First-principles data

Measurements on CdSiO3 (phase not stated) find a density of 4.928 g/cm³. According to GGA-PBEsol, CdSiO3 (R-3c) has a density of 6.771 g/cm³, a mean distance to the nearest neighbour of 1.901 Å, a lattice constant a of 5.073 Å, a lattice constant c of 12.44 Å and a mean distance from the Cd site to its 3 nearest neighbours of 2.207 Å.
At the GGA-PBEsol level, TbInS2 (R-3m, #166) shows a density of 5.725 g/cm³, a mean distance to the nearest neighbour of 2.827 Å, a lattice constant a of 3.925 Å, a lattice constant c of 22.04 Å and a mean distance from the In site to its 6 nearest neighbours of 3.129 Å.
At the GGA-PBEsol level, SnMn3STe3 (P3m1, #156) shows a density of 4.778 g/cm³, a mean distance to the nearest neighbour of 2.630 Å, a lattice constant a of 4.588 Å, a lattice constant c of 13.31 Å and a mean distance from the Mn site to its 4 nearest neighbours of 2.709 Å.
According to r²SCAN, Sn2GeSiO8 (I-4) has a density of 6.401 g/cm³, a mean distance to the nearest neighbour of 1.778 Å, a lattice constant a of 4.746 Å and a lattice constant c of 10.74 Å.
According to r²SCAN, Pd3Pb4 (C2/m, #12) has a density of 11.85 g/cm³, a mean distance to the nearest neighbour of 2.809 Å, a lattice constant a of 13.15 Å, a lattice constant b of 4.388 Å, a lattice constant c of 5.801 Å and a β of the conventional cell of 105.9 °.
At the r2SCAN+D3(BJ) level, HfTi2Te6 (P-31m) (P-31m order with 33% unlike pairs) shows a density of 6.836 g/cm³, a mean distance to the nearest neighbour of 2.788 Å, a lattice constant a of 6.662 Å and a lattice constant c of 13.14 Å.
At the r²SCAN level, VMoB3 (Amm2, #38) (Amm2 ordering, 56% unlike pairs) shows a density of 6.768 g/cm³ and a mean distance to the nearest neighbour of 1.970 Å.
According to r2SCAN+D3(BJ), antimony pentafluoride (SbF5) (I4/m, #87) has a density of 4.546 g/cm³, a mean distance to the nearest neighbour of 1.886 Å, a lattice constant a of 6.264 Å, a lattice constant c of 4.035 Å and a mean distance from the Sb site to its 5 nearest neighbours of 1.891 Å.
According to HSE06, KGaTe2 (Cccm, #66) has a density of 4.061 g/cm³, a mean distance to the nearest neighbour of 2.873 Å, a lattice constant a of 6.017 Å, a lattice constant b of 14.54 Å, a lattice constant c of 6.804 Å and a mean distance from the K site to its 12 nearest neighbours of 4.007 Å.
In experiments on Ni2Al3 (P-3m1), the density is 4.9 g/cm³ and a = 4.036, c = 4.896 Å. According to r²SCAN, δ-Ni2Al3 (P-3m1) has a density of 4.873 g/cm³, a mean distance to the nearest neighbour of 2.420 Å, a lattice constant a of 4.006 Å, a lattice constant c of 4.863 Å and a mean distance from the Ni site to its 11 nearest neighbours of 2.529 Å.
At the r²SCAN level, In5AlP3Sb3 (P3m1, #156) shows a density of 5.004 g/cm³, a mean distance to the nearest neighbour of 2.612 Å, a lattice constant a of 4.348 Å, a lattice constant c of 21.47 Å and a mean distance from the Al site to its 4 nearest neighbours of 2.527 Å.
At the r²SCAN level, Zn2Si (Fm-3m, #225) shows a density of 5.302 g/cm³, a mean distance to the nearest neighbour of 2.528 Å, a lattice constant a of 5.838 Å and a mean distance from the Zn site to its 4 nearest neighbours of 2.528 Å.
At the r²SCAN level, V3WTi2C6 (P-3m1, #164) shows a density of 7.311 g/cm³, a mean distance to the nearest neighbour of 2.106 Å, a lattice constant a of 2.996 Å, a lattice constant c of 14.74 Å and a mean distance from the V site to its 6 nearest neighbours of 2.095 Å.
According to r²SCAN, HfIrSb (P4_2/mmc, #131) has a density of 12.76 g/cm³ and a mean distance to the nearest neighbour of 2.752 Å.
At the r²SCAN level, Sc2RuAu (Pm-3m, #221) shows a density of 9.055 g/cm³, a mean distance to the nearest neighbour of 2.800 Å and a lattice constant a of 6.578 Å.
At the GGA-PBEsol level, BaMnAs (P4/nmm) shows a density of 5.712 g/cm³, a mean distance to the nearest neighbour of 2.666 Å, a lattice constant a of 3.894 Å, a lattice constant c of 10.24 Å and a mean distance from the As site to its 4 nearest neighbours of 2.405 Å.
According to r²SCAN, In3B4N6As (R3m, #160) has a density of 5.819 g/cm³, a mean distance to the nearest neighbour of 1.712 Å, a lattice constant a of 3.144 Å, a lattice constant c of 54.68 Å and a mean distance from the In site to its first shell of neighbours of 2.086 Å.
At the r²SCAN level, NbRu8 (I4/mmm, #139) shows a density of 11.81 g/cm³, a mean distance to the nearest neighbour of 2.645 Å, a lattice constant a of 8.157 Å, a lattice constant c of 3.811 Å and a mean distance from the Ru site to its 12 nearest neighbours of 2.706 Å.
According to r²SCAN, WHfO4 (P2_13, #198) has a density of 11.60 g/cm³, a mean distance to the nearest neighbour of 2.054 Å, a lattice constant a of 6.249 Å and a mean distance from the Hf site to its 3 nearest neighbours of 2.216 Å.
When NiP2 (Pa-3) is measured, the density is 4.86 g/cm³ (pyrite, 298 K) and a = 5.471 Å (pyrite, single crystal). At the r²SCAN level, pyrite-type nickel diphosphide shows a density of 4.989 g/cm³, a mean distance to the nearest neighbour of 2.203 Å, a lattice constant a of 5.436 Å and a mean distance from the Ni site to its 6 nearest neighbours of 2.272 Å.
According to HSE06, SrCa3Zn2N2As2 (Pm) has a density of 4.161 g/cm³, a mean distance to the nearest neighbour of 2.230 Å, a lattice constant a of 6.782 Å, a lattice constant b of 3.898 Å, a lattice constant c of 8.177 Å and a β of the conventional cell of 107.6 °.
According to r²SCAN, FeSnSi2 (Cmcm, #63) has a density of 6.475 g/cm³, a mean distance to the nearest neighbour of 2.459 Å, a lattice constant a of 3.684 Å, a lattice constant b of 8.602 Å, a lattice constant c of 7.468 Å and a mean distance from the Sn site to its 13 nearest neighbours of 2.876 Å.
At the r²SCAN level, CaCdTi4O8 (Amm2) shows a density of 5.256 g/cm³, a mean distance to the nearest neighbour of 2.049 Å, a lattice constant a of 10.10 Å, a lattice constant b of 3.046 Å, a lattice constant c of 9.692 Å and a mean distance from the Cd site to its 6 nearest neighbours of 2.334 Å.
At the r2SCAN+rVV10 level, Sb3S2 (I4/mmm, #139) shows a density of 5.942 g/cm³, a mean distance to the nearest neighbour of 2.806 Å, a lattice constant a of 3.761 Å, a lattice constant c of 16.96 Å and a mean distance from the Sb site to its first shell of neighbours of 3.202 Å.
At the GGA-PBEsol level, HgCu7 (Fm-3m, #225) shows a density of 10.67 g/cm³, a mean distance to the nearest neighbour of 2.609 Å, a lattice constant a of 7.379 Å and a mean distance from the Hg site to its 12 nearest neighbours of 2.609 Å.
At the r²SCAN level, TaTcIrAl (P-43m, #215) shows a density of 13.88 g/cm³, a mean distance to the nearest neighbour of 2.660 Å and a lattice constant a of 6.200 Å.
At the r²SCAN level, BaSrGa2H10 (Imm2, #44) shows a density of 3.428 g/cm³, a lattice constant a of 4.726 Å, a lattice constant b of 10.21 Å, a lattice constant c of 7.519 Å and a mean distance from the H site to its first shell of neighbours of 2.052 Å.
According to r²SCAN, CrMoPAs3 (Cm, #8) has a density of 7.256 g/cm³, a mean distance to the nearest neighbour of 2.444 Å, a lattice constant a of 8.809 Å, a lattice constant b of 3.232 Å, a lattice constant c of 7.506 Å and a β of the conventional cell of 120.1 °.
At the r²SCAN level, Ni5GaAs (P4/mmm) shows a density of 8.727 g/cm³, a mean distance to the nearest neighbour of 2.372 Å, a lattice constant a of 3.629 Å, a lattice constant c of 6.329 Å and a mean distance from the Ga site to its 12 nearest neighbours of 2.521 Å.
At the r²SCAN level, SrBaAs (I4/mmm) shows a density of 4.787 g/cm³, a mean distance to the nearest neighbour of 3.220 Å, a lattice constant a of 4.871 Å, a lattice constant c of 17.53 Å and a mean distance from the As site to its 9 nearest neighbours of 3.445 Å.
At the GGA-PBEsol level, Cr6FePd5 (Immm, #71) (remark: doubtful) shows a density of 9.420 g/cm³, a mean distance to the nearest neighbour of 2.564 Å, a lattice constant a of 3.744 Å, a lattice constant b of 7.527 Å, a lattice constant c of 11.26 Å and a mean distance from the Pd site to its 8 nearest neighbours of 2.644 Å.
According to GGA-PBEsol, Cu3NiAl6 (Amm2, #38) has a density of 5.068 g/cm³, a mean distance to the nearest neighbour of 2.556 Å, a lattice constant a of 3.890 Å, a lattice constant b of 3.893 Å, a lattice constant c of 17.79 Å and a mean distance from the Cu site to its 14 nearest neighbours of 2.775 Å.